## Ru6Cd5P (ruthenium cadmium phosphide) [Immm, orthorhombic]
r2SCAN meta-GGA results
density of states within about 0.4 eV of the Fermi level: 0.796 states/eV per atom
spin polarisation near the Fermi level: -19.50 %
largest spin moment on one atom: 1.181 μB

## Zr2Pr2O5S2 [I4/mmm, tetragonal], under 7.5 GPa
DFT (PBEsol) results
lattice constant a: 3.889 Å
lattice constant c: 23.51 Å
density: 5.683 g/cm³
mean distance to the nearest neighbour: 2.228 Å
shortest distance from S to its first shell of neighbours: 2.788 Å
longest distance from S to its first shell of neighbours: 3.408 Å

## YAu4In intermetallic [Cmmm, orthorhombic]
DFT (PBEsol) results
density of states within about 0.2 eV of the Fermi level: 0.485 states/eV per atom

## C2N2S3 [Pnma], at 6 GPa
optPBE-vdW results
volume: 15.5 Å³/atom
measured: C2N2S3 (Pnma) at ambient pressure: volume = 20.20 Å³/atom (diffraction)